Calculated properties

SrZrO$_{3}$ (Imma, No. 74); LDA; volume: 13.4 Å³/atom [measured: SrZrO3 (Pnma): volume = 13.79 Å³/atom (diffraction)]
ordered Ga$_{1.5}$Al$_{0.5}$O$_{3}$ (Cm, No. 8); SevenNet-0+D3(BJ) (machine-learned potential); volume: 10.5 Å³/atom
FeAsCl (Pmn2$_{1}$, No. 31); PBEsol; formation energy: -0.36 eV/atom
D019 Fe$_{3}$Ge; revTPSS; magnetic moment: 1.62 μB/atom [measured: saturation moment per atom = 1.5 μB (hexagonal)]